Ba5Ge3H (I4/mcm) by PBE+D3(BJ) -> volume per atom 34 Å3/atom
Li2O6TaV (R3, No. 146), under uniaxial strain of +3% in the [0001] direction by optB88-vdW -> volume per atom 10 Å3/atom
CaO6Sn2Sr (P4/mmm, No. 123) by DFT (PBEsol) -> volume per atom 13 Å3/atom
Cl4Zr (P2/c, No. 13), biaxial ε∥ = +1.5%, (010) plane by PET-OMat-S+D3(BJ) (machine-learned potential) -> volume per atom 28 Å3/atom; vs observed: unstrained Cl4Zr (P2/c): volume 27.82 Å³/atom (diffraction)
PtZn (Pm-3m, No. 221) by DFT (LDA) -> volume per atom 14 Å3/atom; vs observed: PtZn (P4/mmm): volume 14.40 Å³/atom (diffraction)
rutile O2V (P42/mnm, No. 136) by DFT (PBEsol) -> volume per atom 10 Å3/atom; vs observed: volume 9.77 Å³/atom (diffraction)
GeN4Si2 (Pm, No. 6), biaxial ε∥ = +1.6%, (001) plane by PET-MAD-S 1.6 (machine-learned potential) -> volume per atom 11 Å3/atom
Ni2PbRu (Fm-3m, No. 225) by DFT (PBEsol) -> volume per atom 14 Å3/atom
FeGa3 (P42/mnm, No. 136) by PET-MAD-S 1.6+D3(BJ) (machine-learned potential) -> volume per atom 15 Å3/atom; vs observed: volume 16.12 Å³/atom (diffraction)
CdHgS2 (P63mc, No. 186) by Stillinger-Weber (force field) -> volume per atom 25 Å3/atom
Ba2O6SnZr (P4/mmm, No. 123), 8 GPa, initial space group Amm2 by DFT (r2SCAN) -> volume per atom 14 Å3/atom
GaIn3SSe3 (P3m1, No. 156), biaxial ε∥ = -0.5%, (0001) plane by PBE+D3(BJ) -> volume per atom 27 Å3/atom